NaTiF5 (sodium titanium fluoride) (space group Immm, No. 71) was studied in PBEsol, where its high-frequency dielectric constant equals 2.20, its frequency of the softest optical mode at the Brillouin-zone center equals 38 cm-1, its highest Γ-point phonon frequency including LO–TO splitting equals 753 cm-1, its birefringence in the static limit equals 2.67 and its lowest polar transverse optical phonon frequency ωTO equals 88 cm-1.
K2BaI4 (space group I-42d) was studied in r2SCAN+rVV10, where its ρ equals 4.19 g/cc, its energy relative to competing phases equals 3 meV/atom and its cohesive energy Ec equals 3.27 eV per atom. As measured, K2BaI4 (I-43d) has a density of 4.12 g/cm³ (Eu-doped).
Within r²SCAN, NaCdF3 (sodium cadmium fluoride) (space group R-3, No. 148) is found to have a formation energy of -2.6 eV per atom.
PbS (lead sulfide) (space group Pnma, No. 62) was studied in r²SCAN, where its high-frequency dielectric constant equals 11.56. Experiment gives PbS (Fm-3m) an electronic permittivity of 17.2.
Within r²SCAN, YbIrH3 (ytterbium iridium hydride) (space group Pm-3m, No. 221) is found to have an atomic volume of 10 Å^3/atom.
Within r2SCAN+rVV10, LaY2IrI3 (lanthanum yttrium iridium iodide) (space group P21/m, No. 11) is found to have a total magnetic moment per atom of 0.0 μ_B/atom.
Within r2SCAN+rVV10, K3BN2 (space group P42/mnm, No. 136) is found to have a formation energy of -0.6 eV per atom.
CsCd4As2I3 (space group P42/mmc, No. 131) was studied in r2SCAN+rVV10, where its total magnetic moment per atom equals 0.0 μ_B/atom.
NaBiF6 (space group Fm-3m) was studied in r²SCAN, where its formation energy equals -2.3 eV per atom.
the Ir-Pt-Be compound Ir3PtBe2 (space group P4/mmm, No. 123) was studied in a learned potential, on a structure that the potential relaxed and DFT didn't, where its volume after relaxation with a machine-learning interatomic potential instead of DFT equals 11.90 Å^3/atom, its MLIP formation energy (MLIP-relaxed structure, no DFT relaxation) equals -0.414 eV per atom and its MLIP energy above competing phases (MLIP-relaxed structure, no DFT relaxation) equals 65 meV/atom.
TlAuCl4 (thallium gold chloride) (space group C2/m, No. 12) was studied in r2SCAN+rVV10, where its ρ equals 5.43 g/cc and its cohesive energy Ec equals 2.63 eV per atom.
Within r2SCAN+rVV10, TlOH (space group P21, No. 4) is found to have a pressure coefficient of the mean refractive index of 104.95 10⁻³ per GPa, a maximum acousto-optical figure of merit n⁶p²/(ρv³) for longitudinal sound waves of 958.72 10⁻¹⁵ s³/kg and a maximum n⁷p²/(ρv) for Brillouin scattering of 4637.9 10⁻⁹ m² s/kg.